Simulation summary

PBE force theorem run on LiNi8 (space group I4/mmm), transition: Curie finished: Curie-Weiss temperature by the force theorem = 358 K, magnon bandwidth by the force theorem = 428 meV, spin-wave stiffness by the force theorem = 536 meV Å²
r2SCAN+U run on Na2UF6 (space group P-31m) finished: formation energy = -3.6 eV/atom
HSEsol run on Ba4As3 (space group I-43d) finished: density = 5.41 g/cm³, energy above competing phases = 77 meV/atom
r2SCAN+U run on SrCaMn2O6 (space group C2221) finished: largest atomic moment = 2.52 μB, magnetisation = 0.00 T, lead of parallel spins over the best other order = -42 meV per magnetic atom
r2SCAN run on LiAlSeBr2 (space group C222) finished: net magnetic moment = 0.0 μB/atom
r2SCAN+rVV10 run on BaSrTaMoO6 (space group F-43m) finished: formation energy = -3.0 eV/atom
PBE0 run on Li2SiO3 (space group Cmc21) finished: volume = 10 Å³/atom; vs lab value: volume = 9.84 Å³/atom (diffraction)
r2SCAN+rVV10 run on Cs4TaSbCl12 (space group P4/mmm) finished: formation energy = -1.9 eV/atom
r2SCAN+rVV10 run on AlSeCl7 (space group P3) finished: formation energy = -1.1 eV/atom
PBE run on Na3NiMn2O6 (space group C2) finished: largest atomic moment = 3.11 μB, magnetisation = 0.00 T, lead of parallel spins over the best other order = -38.7 meV per magnetic atom
r2SCAN+rVV10 run on RaCu2SnTe4 (space group I222) finished: volume = 34 Å³/atom
r2SCAN+U run on MnCrO4 (space group Pca21) finished: energy above competing phases = 66 meV/atom